First-principles data

crystal	symmetry	case	theory	result	experiment
β-silicon carbide(110) surface	-	-	r2SCAN+rVV10	surface energy 3.42 J/m²	SiC (phase not stated): mean surface energy = 2.8 J/m² (ceramic)
SrPd3	Pm-3m	(211) surface	r²SCAN	work function 3.23 eV	-
Na3Ca2TaO6	No. 70	-	r2SCAN+rVV10	formation energy -2.81 eV per atom	-
Zr4NbTe4	No. 87	-	r²SCAN	density 7.18 g/cm³; energy above competing phases -2 meV/atom; cohesive energy 5.18 eV/atom; states at Fermi level 0.46 per eV per atom	-
CuGa2AsS2	I-4m2	-	r²SCAN	density 4.74 g/cm³; energy above competing phases 39 meV/atom; cohesive energy 3.65 eV/atom	-
YRh2B2C	No. 139	-	r²SCAN	density 7.42 g/cm³; energy above competing phases -4 meV/atom; cohesive energy 6.51 eV/atom; states at Fermi level 0.33 per eV per atom	-
EuPb2Sb2	No. 164	face: (0 0 1)	r2SCAN+rVV10	mean surface energy of the equilibrium shape 0.37 J/m²; share of the equilibrium shape on its main form of face 48 %; flatness of the equilibrium shape 2.66; elongation of the equilibrium shape 1; formation energy of a 5 nm particle -0.397 eV per atom; share of the equilibrium shape on {0001} 48 %	-
Ni3Ag2Ge	No. 147	-	r2SCAN+rVV10	formation energy -0.04 eV per atom	-
CdI	C2/m	(001) surface	r2SCAN+D4	ionization potential 5.71 eV	-
Li2Pt(10-10) surface	No. 191	-	r²SCAN	surface energy 0.79 J/m²	-
HoOCl (holmium oxychloride)	No. 129	-	r²SCAN	volume 16.6 Å³ per atom	volume = 16.68 Å³/atom (diffraction)
SrCu2P2	I4/mmm	-	r²SCAN	density 5.53 g/cm³; cohesive energy 3.92 eV/atom; states at Fermi level 0.209 per eV per atom	-
PbHgTh2N2	P4mm	-	r²SCAN	volume 23.5 Å³ per atom	-
Si: silicon with 1 C and 2 Si added, structure 7fd82e	-	-	PBEsol	energy from the start 0.91 eV	-
ZrGa2(010) surface	No. 63	-	r²SCAN	surface energy 1.16 J/m²	-
L12 YPt3(111) surface	No. 221	-	PBE	work function 4.37 eV	-
Rb2PdH6	No. 225	-	r²SCAN	theoretical band gap 3.84 eV	-
Zr5Au2O	No. 139	-	r²SCAN	surface energy of the lowest termination of the easiest face 1.32 J/m²	-
Cs2TiO3 (cesium metatitanate)	No. 63	-	r²SCAN	density 4.28 g/cm³; energy above competing phases 13 meV/atom; cohesive energy 5.03 eV/atom	-
Li3AgCl4	No. 8	-	DD-RSH-CAM with spin-orbit coupling	theoretical excess of the least direct gap over the band gap by DD-RSH-CAM 0.00 eV	-
ordered Ga0.5Al0.5F3	No. 148	-	r²SCAN	density 3.94 g/cm³; energy above competing phases 4 meV/atom; cohesive energy 4.85 eV/atom	-
antifluorite diberyllium boride	-	-	r²SCAN	density 2.01 g/cm³; energy above competing phases 106 meV/atom; cohesive energy 4.54 eV/atom; states at Fermi level 0.24 per eV per atom	density = 1.91 g/cm³ (X-ray)
vacancy-ordered double perovskite Cs2SnCl6	Fm-3m	-	mBJ	theoretical excess of the least direct gap over the band gap in mBJ 0.00 eV	-
PbUO4 (lead uranate)	No. 166	-	r²SCAN	volume 14.1 Å³ per atom	-